Simulation summary

| Formula | Symmetry | System | Functional | Result | experiment |
|---|---|---|---|---|---|
| ε-Ag3Sn | Pmmn | -0.75% uniaxial strain along [010] | r2SCAN | atomic volume 19 Å³/atom | unstrained Ag3Sn (Pmmn): volume 18.49 Å³/atom (diffraction) |
| HfTiIr2Ag2Ga2 | P-4m2 | at the lattice parameters of HfTiIr2Cu2Ga2 | PBEsol | electronic DOS in a window of about ±0.2 eV centered on the Fermi energy 0.647 states/eV per atom | - |
| La3CuGe3 | Imm2 | ε_biax = -1% in the (001) plane | BLYP | electronic DOS in a window of about ±0.2 eV centered on the Fermi energy 0.801 states/eV per atom | - |
| TeS2 | C2 | ε_biax = +3.6% in the (100) plane | OFR2 | computed smallest direct gap 1.081 eV | - |